- Co3Pt3Ni2 (Fmmm): DFT (LDA) DOS within ~0.4 eV of E_F 1.385 states/eV per atom, DOS spin polarization near E_F -55.29 %, maximum atom-resolved spin moment 1.877 μ_B
- PdV (P2/m): vdW-DF3-opt1 (remark: doubtful: the cells may differ in a second way, such as a distortion that only some of them made, so their differences needn't come from the stated change) DOS within ~0.4 eV of E_F 1.015 states/eV per atom
- CaLuRh₂ (Cmmm): WC DOS within ~0.4 eV of E_F 0.380 states/eV per atom
- Ag₄Au₃PdSc₄ (Imm2): HSEsol DOS within ~0.4 eV of E_F 0.330 states/eV per atom, energy of mixing ΔE_mix (reference states: ScAuAg and ScPdAg, both in space group I4mm) -2.472 meV/atom
- Ba10CaLa (I4/mmm): revTPSS DOS within ~0.4 eV of E_F 1.632 states/eV per atom
- Mg2PdAuAl (C2/c): DFT-PBEsol DOS within ~0.4 eV of E_F 0.345 states/eV per atom, G_H 36.41 GPa, modulus of elasticity (Hill average) 96.40 GPa, Γ-point frequency of the computational cell's topmost phonon branch 381.8 1/cm, Poisson's ratio (Voigt–Reuss–Hill average) 0.324, longitudinal sound speed in the polycrystalline material 4.453 km/s
- CdSSn (P2₁/m): DFT-r2SCAN (remark: doubtful: the cells may differ in a second way, such as a distortion that only some of them made, so their differences needn't come from the stated change) DOS within ~0.4 eV of E_F 0.238 states/eV per atom
- HfNTiZr₂ (Pmmm): optPBE-vdW DOS within ~0.4 eV of E_F 0.965 states/eV per atom, energy of mixing ΔE_mix (reference states: Hf₂Zr₂N and Ti₂Zr₂N, both in space group P4/mmm) -2.313 meV/atom
- Ag₂GeTe₄Zn (I4̄2m): DFT-r2SCAN DOS within ~0.4 eV of E_F 0.149 states/eV per atom, Γ-point frequency of the computational cell's topmost phonon branch 221.2 1/cm
- magnetite (ferrosoferric oxide): PBEsol+SOC DOS within ~0.4 eV of E_F 1.093 states/eV per atom, maximum atom-resolved spin moment 3.749 μ_B, largest single-atom μ_orb (magnitude) 0.057 μ_B; vs measured: ordered moment 3.7 μB (powder, for Fe, 298 K, B (octahedral) site, room temperature uncertain)
- ordered Pd₅Zn₀.₅Hg₀.₅ (C2/m): vdW-DF2 DOS within ~0.4 eV of E_F 1.397 states/eV per atom
- NbAg4 (I4/m): optB88-vdW DOS within ~0.4 eV of E_F 0.832 states/eV per atom
- As₂SeTeTi₂ (Imm2): r²SCAN+SOC DOS within ~0.4 eV of E_F 0.197 states/eV per atom
- AgBaCd₂Zn (Fmm2): DFT-PBEsol DOS within ~0.4 eV of E_F 0.602 states/eV per atom
- Ce₄Ge₃Mn₄Si (I4mm), 20 GPa: HISS DOS within ~0.4 eV of E_F 0.555 states/eV per atom
- Mn₂Ni₉Pt (P3̄m1): DFT-HSE06 DOS within ~0.4 eV of E_F 0.319 states/eV per atom, DOS spin polarization near E_F -42.65 %, maximum atom-resolved spin moment 4.092 μ_B
- Hf₄Si₄TaW₃ (I4̄2m), -0.75% (001) biaxial strain: DFT-r2SCAN DOS within ~0.4 eV of E_F 0.436 states/eV per atom, ΔE vs. the undeformed cell 2.458 meV/atom, mean in-plane stress σ_∥ (positive = tensile) -3.226 GPa
- AuInNi₂ (F222): WC DOS within ~0.4 eV of E_F 0.847 states/eV per atom
- Ge₃Lu₄S₄Si (I4̄2m): DFT-PBEsol DOS within ~0.4 eV of E_F 0.308 states/eV per atom, G_H 61.54 GPa, modulus of elasticity (Hill average) 151.5 GPa, Γ-point frequency of the computational cell's topmost phonon branch 315.3 1/cm, energy of mixing ΔE_mix (reference states: LuGeS and LuSiS, both in space group P4/nmm) 2.633 meV/atom, Poisson's ratio (Voigt–Reuss–Hill average) 0.231
- CdGa₆Hf₃Zn₂ (C2/m): N12 DOS within ~0.4 eV of E_F 0.295 states/eV per atom, energy of mixing ΔE_mix (reference states: HfZnGa₂ and HfCdGa₂, both in space group P4/mmm) 9.220 meV/atom
- Ga₄Mn (Im3̄m), 8 GPa: DFT-PBEsol DOS within ~0.4 eV of E_F 0.421 states/eV per atom, Γ-point frequency of the computational cell's topmost phonon branch 392.1 1/cm, maximum atom-resolved spin moment 0.856 μ_B; vs measured: Ga4Mn (cubic PtHg4 type, Im-3m) at ambient pressure: ordered moment 0.8 μB (for Mn, 1.5 K, neutron powder diffraction)
- Ge₄Hf₃Ta₄Ti (I4mm): r²SCAN+SOC DOS within ~0.4 eV of E_F 0.420 states/eV per atom, energy of mixing ΔE_mix (reference states: HfTaGe and TiTaGe, both in space group P4/nmm) 8.302 meV/atom
- Cu₄ScTiZr₆ (I4mm), +1.2% (001) biaxial strain: DFT-r2SCAN DOS within ~0.4 eV of E_F 0.719 states/eV per atom, ΔE vs. the undeformed cell 2.326 meV/atom, mean in-plane stress σ_∥ (positive = tensile) 1.645 GPa
- In6PN4Sb (P3m1): DFT-PBEsol DOS within ~0.4 eV of E_F 0.158 states/eV per atom, G_H 12.21 GPa, modulus of elasticity (Hill average) 34.43 GPa, elastic stiffness coefficient c11 120.5 GPa, elastic stiffness coefficient c12 61.01 GPa, elastic stiffness coefficient c13 28.48 GPa
- CuPd₅Ti₂ (I4/mmm): DFT-r2SCAN DOS within ~0.4 eV of E_F 0.781 states/eV per atom, DOS spin polarization near E_F 57.50 %, Γ-point frequency of the computational cell's topmost phonon branch 246.9 1/cm, maximum atom-resolved spin moment 0.554 μ_B
- Ti6HfNb2In3 (Cmmm), +2.4% biaxial strain in the (001) plane, other dimensions held: DFT-PBEsol DOS within ~0.4 eV of E_F 1.242 states/eV per atom, ΔE vs. the undeformed cell 15.74 meV/atom, mean in-plane stress σ_∥ (positive = tensile) 5.530 GPa
- Ta2TiCo9 (P-3m1), -3% biaxial strain in the (0001) plane: DFT-r2SCAN DOS within ~0.4 eV of E_F 0.846 states/eV per atom, ΔE vs. the undeformed cell 41.14 meV/atom, mean in-plane stress σ_∥ (positive = tensile) -20.41 GPa
- HfPt₆Si₄ (P6̄m2): DFT-r2SCAN DOS within ~0.4 eV of E_F 0.279 states/eV per atom
- O₈TiV₂Zr (P1): DFT-PBEsol DOS within ~0.4 eV of E_F 0.391 states/eV per atom, DOS spin polarization near E_F 94.11 %, G_H 51.43 GPa, modulus of elasticity (Hill average) 141.5 GPa, Γ-point frequency of the computational cell's topmost phonon branch 720.6 1/cm, maximum atom-resolved spin moment 0.893 μ_B
- AsGa₆N₂P₃ (P3m1), +2% (0001) biaxial strain: DFT-PBEsol DOS within ~0.4 eV of E_F 0.063 states/eV per atom, ΔE vs. the undeformed cell 8.242 meV/atom, mean in-plane stress σ_∥ (positive = tensile) 3.693 GPa
- AlInNi (F4̄3m): DFT-PBEsol (remark: doubtful) DOS within ~0.4 eV of E_F 0.399 states/eV per atom
- WSO2 (Cmmm): HSE12s+SOC DOS within ~0.4 eV of E_F 0.203 states/eV per atom